compound & space group & system & method & remark & result & experiment \\
\hline
PbTi$_{4}$N$_{2}$ & Cmcm, orthorhombic & - & r2SCAN & - & DOS within ~0.4 eV of E$_{F}$ 0.514 states/eV per atom & - \\
trigonal V$_{2}$SnO$_{6}$ & P$\bar{3}$1m, no. 162 & (0001)-layered antiferromagnetic order & LDA & - & DOS within ~0.4 eV of E$_{F}$ 0.503 states/eV per atom; max. atomic spin moment m$_{s}$ 0.667 μB & - \\
tetragonal Fe$_{2}$Ru$_{9}$Au & P4/mmm, no. 123 & - & r2SCAN & doubtful & DOS within ~0.4 eV of E$_{F}$ 0.985 states/eV per atom; spin polarization near E$_{F}$ -5.73 %; max. atomic spin moment m$_{s}$ 2.724 μB & - \\
cubic Sr$_{2}$FeWO$_{6}$ & Fm$\bar{3}$m, no. 225 & (111)-layered antiferromagnetic order & BEEF-vdW & - & DOS within ~0.4 eV of E$_{F}$ 0.294 states/eV per atom; max. atomic spin moment m$_{s}$ 3.663 μB; ΔE relative to the FM-initialized calculation -95.99 meV per Fe atom & Sr2FeWO6 (P21/c): ordered moment 3.86 μB (for Fe, 10 K, neutron powder diffraction) \\
orthorhombic Zr$_{8}$Fe$_{3}$Pt & C222, no. 21 & [001]–[010] shear strain: +2.4% & OFR2 & - & DOS within ~0.4 eV of E$_{F}$ 1.062 states/eV per atom & - \\
GeSn8C3 & P3m1 & - & HSE06 & - & DOS within ~0.4 eV of E$_{F}$ 0.345 states/eV per atom & - \\
Sc6As4TeS & C2/m & +2% uniaxial strain along [001], other dimensions held & r2SCAN & - & DOS within ~0.4 eV of E$_{F}$ 0.358 states/eV per atom; E$_{strain}$ 4.271 meV atom⁻¹; uniaxial tensile stress (negative in compression) 3.200 GPa & - \\
orthorhombic ScFeAl$_{2}$ & Cmcm, no. 63 & moments aligned ferromagnetically & PBEsol & - & DOS within ~0.4 eV of E$_{F}$ 0.917 states/eV per atom; max. atomic spin moment m$_{s}$ 0.001 μB & - \\
CuGeF6 & R-3 & - & BEEF-vdW & doubtful: the average over energy may be far from the value at the Fermi level itself, and can even change the other way & DOS within ~0.4 eV of E$_{F}$ 0.336 states/eV per atom & - \\
monoclinic Hf$_{3}$O$_{5}$ & C2/c, no. 15 & lattice parameters set to Ti$_{3}$O$_{5}$ values & WC & doubtful: the average over energy may be far from the value at the Fermi level itself, and can even change the other way & DOS within ~0.4 eV of E$_{F}$ 0.273 states/eV per atom & - \\
SnSi7 & R-3m & - & PBEsol & - & DOS within ~0.4 eV of E$_{F}$ 0.176 states/eV per atom & - \\
tetragonal FePt$_{3}$Pd$_{12}$ & P4/mmm, no. 123 & - & SOGGA11 & - & DOS within ~0.4 eV of E$_{F}$ 1.424 states/eV per atom; spin polarization near E$_{F}$ -7.44 %; max. atomic spin moment m$_{s}$ 3.247 μB & - \\
L21 ZrCo$_{2}$Al & - & - & PBEsol & - & DOS within ~0.4 eV of E$_{F}$ 0.593 states/eV per atom; spin polarization near E$_{F}$ 31.69 %; max. atomic spin moment m$_{s}$ 0.567 μB & - \\
orthorhombic La$_{2}$Y$_{4}$Au$_{4}$ZnAgIn$_{6}$ & Imm2, no. 44 & - & BEEF-vdW & - & DOS within ~0.4 eV of E$_{F}$ 0.520 states/eV per atom & - \\
monoclinic Ga$_{4}$Al$_{4}$AsPSb$_{6}$ & Cm, no. 8 & P = 6 GPa & WC & - & DOS within ~0.4 eV of E$_{F}$ 0.053 states/eV per atom & - \\
hexagonal Sc$_{2}$Co$_{3}$Al & P6$_{3}$/mmc, no. 194 & lattice parameters set to Sc$_{2}$Co$_{3}$In values & r2SCAN & - & DOS within ~0.4 eV of E$_{F}$ 0.704 states/eV per atom; spin polarization near E$_{F}$ -23.66 %; G$_{VRH}$ 32.02 GPa; VRH Young's modulus 85.09 GPa; c$_{11}$ 190.4 GPa; c$_{12}$ 57.50 GPa & - \\
orthorhombic PdSn$_{3}$P$_{4}$ & Fmm2, no. 42 & - & BEEF-vdW & - & DOS within ~0.4 eV of E$_{F}$ 0.142 states/eV per atom & - \\
SrMgCoGa2 & P4/mmm & spins ferromagnetic & PBEsol & doubtful: the average over energy may be far from the value at the Fermi level itself, and can even change the other way & DOS within ~0.4 eV of E$_{F}$ 0.587 states/eV per atom & - \\
tetragonal MnPt$_{9}$Au$_{2}$ & P4/mmm, no. 123 & (100) plane strained biaxially by +0.75% & optB88-vdW & - & DOS within ~0.4 eV of E$_{F}$ 0.950 states/eV per atom; spin polarization near E$_{F}$ 6.61 %; max. atomic spin moment m$_{s}$ 3.659 μB & - \\
orthorhombic MgAg$_{2}$GeSe$_{4}$ & Ama2, no. 40 & - & vdW-DF & - & DOS within ~0.4 eV of E$_{F}$ 0.402 states/eV per atom & - \\
tetragonal MnRu$_{4}$Pb$_{3}$ & I4/mmm, no. 139 & - & HSE06 & - & DOS within ~0.4 eV of E$_{F}$ 0.346 states/eV per atom; max. atomic spin moment m$_{s}$ 4.373 μB & - \\
monoclinic NbSn$_{2}$PtS$_{8}$ & P2/m, no. 10 & - & SCAN+rVV10 & - & DOS within ~0.4 eV of E$_{F}$ 0.243 states/eV per atom & - \\
orthorhombic MnRu$_{8}$Pt$_{2}$Pd & Amm2, no. 38 & - & r2SCAN+rVV10 & not the ground state & DOS within ~0.4 eV of E$_{F}$ 1.019 states/eV per atom; spin polarization near E$_{F}$ -0.43 %; max. atomic spin moment m$_{s}$ 3.775 μB & - \\
tetragonal Ca$_{2}$LuPt$_{7}$P$_{3}$ & I$\bar{4}$m2, no. 119 & - & r2SCAN+SOC & - & DOS within ~0.4 eV of E$_{F}$ 0.300 states/eV per atom & - \\
rhombohedral Ge$_{3}$Sc$_{2}$Se$_{3}$Te$_{3}$ & R3m, no. 160 & P = 2 GPa & MS-PBEl & - & DOS within ~0.4 eV of E$_{F}$ 0.210 states/eV per atom & - \\
orthorhombic Hf$_{3}$Pt$_{5}$ & Pbam, no. 55 & - & r2SCAN+rVV10 & doubtful: the average over energy may be far from the value at the Fermi level itself, and can even change the other way & DOS within ~0.4 eV of E$_{F}$ 0.444 states/eV per atom & - \\
cubic Y$_{3}$As$_{4}$ & I$\bar{4}$3d, no. 220 & - & PBEsol & - & DOS within ~0.4 eV of E$_{F}$ 0.626 states/eV per atom & - \\
orthorhombic TiNbMoCu & Pmmm, no. 47 & (001) plane strained biaxially by +0.5% & BLYP & - & DOS within ~0.4 eV of E$_{F}$ 0.887 states/eV per atom & - \\
monoclinic Pd$_{8}$Ga$_{2}$Bi & C2/m, no. 12 & lattice parameters set to Pd$_{8}$Si$_{2}$Bi values & r2SCAN+SOC & - & DOS within ~0.4 eV of E$_{F}$ 0.392 states/eV per atom & - \\
tetragonal Co$_{2}$FeSi & P4$_{2}$/mmc, no. 131 & - & r2SCAN & - & DOS within ~0.4 eV of E$_{F}$ 0.382 states/eV per atom; spin polarization near E$_{F}$ -20.31 %; max. atomic spin moment m$_{s}$ 3.124 μB & Co2FeSi (L2_1 full Heusler, Fm-3m): ordered moment 2.6 μB (for Fe, 300 K, XMCD at L2) \\
trigonal VPt$_{2}$SSe$_{5}$ & P3m1, no. 156 & (10$\bar{1}$0)-layered antiferromagnetic order & HSE06 & - & DOS within ~0.4 eV of E$_{F}$ 0.251 states/eV per atom; max. atomic spin moment m$_{s}$ 1.792 μB & - \\
Fe2Pd3Pt3 & Fmmm & - & r2SCAN & - & DOS within ~0.4 eV of E$_{F}$ 0.792 states/eV per atom; max. atomic spin moment m$_{s}$ 3.631 μB & - \\